First-principles data

r²SCAN predicts that a Ga-for-Al substitution (Ga_Al) in Ba2CaPt7Al2 (space group C2/m, No. 12) (substitution level 1/6) has a density of states N(E) averaged over approximately EF ± 0.4 eV of 0.363 states/eV per atom.

PBEsol predicts that a Nb-for-Cu substitution (Nb_Cu) in T′-phase lanthanum cuprate (substitution level 1/5) has a density of states N(E) averaged over approximately EF ± 0.4 eV of 0.156 states/eV per atom.

HSE06 predicts that a neutral Mg antisite on the Pt site (Mg_Pt) in SrMg2PtIn (space group I4mm, No. 107) (cell size N_atoms = 25) has a density of states N(E) averaged over approximately EF ± 0.4 eV of 0.470 states/eV per atom.

HSE03 gives a neutral interstitial H atom (H_i) in Ba6GaSb2 (space group P31m, No. 157) (cell size N_atoms = 27) a density of states N(E) averaged over approximately EF ± 0.4 eV of 0.697 states/eV per atom.

optB88-vdW gives an Al-for-In substitution (Al_In) in Ba4ZnIn2 (space group I4/mmm, No. 139) (substitution level 1/8) a density of states N(E) averaged over approximately EF ± 0.4 eV of 0.923 states/eV per atom.

WC gives tungsten (W) (space group Im-3m, No. 229) a density of states N(E) averaged over approximately EF ± 0.4 eV of 0.501 states/eV per atom.

HLE17 predicts that Fe2AlB2 MAB phase has a density of states N(E) averaged over approximately EF ± 0.4 eV of 0.265 states/eV per atom, a spin polarization around the Fermi energy of -11.84 % and a largest atomic spin magnetic moment of 1.630 μ_B. In experiments on it, the ordered moment is 1.19 μB (powder, for Fe, 2 K, saturation magnetization per Fe atom).

HISS predicts that TiPtAuCu (space group I-4m2, No. 119) has a density of states N(E) averaged over approximately EF ± 0.4 eV of 0.323 states/eV per atom.

r²SCAN predicts that Ga substituting for B (site 3 of 3) in GdB4 (space group P4/mbm) (1 in 32) has a density of states N(E) averaged over approximately EF ± 0.4 eV of 0.132 states/eV per atom, a spin polarization around the Fermi energy of -14.20 %, a total spin moment per cell of 56.01 μ_B and a largest atomic spin magnetic moment of 7.003 μ_B.

SCAN+rVV10 predicts that Zn substituting for Ga in LaAu5Ga2Sn (space group P4/mmm) (1 in 8) has a density of states N(E) averaged over approximately EF ± 0.4 eV of 0.381 states/eV per atom.

rSCAN gives V substituting for Co in C15 NbCo2 (space group Fd-3m) (1 in 16) (remark: doubtful: the average over energy may be far from the value at the Fermi level itself, and can even change the other way) a density of states N(E) averaged over approximately EF ± 0.4 eV of 1.367 states/eV per atom.

HSE06 gives a neutral Ti-on-K antisite (site 1 of 2) in K3TiTa2O9 (space group P-3m1) (30-atom cell) a density of states N(E) averaged over approximately EF ± 0.4 eV of 0.095 states/eV per atom.

TM gives Cu substituting for Ni in TiNiSb (space group F-43m) (1 in 8) a density of states N(E) averaged over approximately EF ± 0.4 eV of 1.149 states/eV per atom.

rVV10 predicts that Cl substituting for S (site 1 of 8) in Hf2ZrNbS8 (space group P3m1) (1 in 32) has a density of states N(E) averaged over approximately EF ± 0.4 eV of 0.323 states/eV per atom.

r²SCAN gives a Hf-for-Ti substitution (Hf_Ti) in TiPtNiZn (space group I-4m2, No. 119) (substitution level 1/8) a density of states N(E) averaged over approximately EF ± 0.4 eV of 0.560 states/eV per atom.

r²SCAN gives Zn substituting for Al in LaYPd4Al2 (space group P-6m2) (1 in 8) a density of states N(E) averaged over approximately EF ± 0.4 eV of 0.518 states/eV per atom.

PBEsol predicts that Ba2Pt2Ga3Sn (space group P1, No. 1) has a density of states N(E) averaged over approximately EF ± 0.4 eV of 0.506 states/eV per atom.

PBEsol predicts that a neutral native Sc interstitial (Sc_i) in scandium monogermanide (ScGe) (space group Pnma, No. 62) (cell size N_atoms = 32) has a density of states N(E) averaged over approximately EF ± 0.4 eV of 0.541 states/eV per atom.

rVV10 predicts that W4Te7S (space group Pm) has a density of states N(E) averaged over approximately EF ± 0.4 eV of 0.293 states/eV per atom and a WTe2–WS2 mixing energy (Pmn21 endmembers as reference) of 35.55 meV per atom.

r2SCAN+rVV10 gives a neutral Ti antisite on the Co site (Ti_Co) in Ti2CoAl2 (space group I4mm, No. 107) (cell size N_atoms = 25) a density of states N(E) averaged over approximately EF ± 0.4 eV of 0.798 states/eV per atom.

r2SCAN+SOC predicts that Nb2CSSe (space group P3m1, No. 156) has a density of states N(E) averaged over approximately EF ± 0.4 eV of 0.263 states/eV per atom.

r²SCAN gives a Nb-for-Ti substitution (Nb_Ti) in Ti2ZnN MAX phase (substitution level 1/16) a density of states N(E) averaged over approximately EF ± 0.4 eV of 0.494 states/eV per atom.

PBEsol predicts that LiZrCu2Au2 (space group Imm2, No. 44) has a density of states N(E) averaged over approximately EF ± 0.4 eV of 0.569 states/eV per atom.

PBEsol gives ordered Mo0.5W0.5Pd2 (space group Pmmn, No. 59) a density of states N(E) averaged over approximately EF ± 0.4 eV of 0.601 states/eV per atom.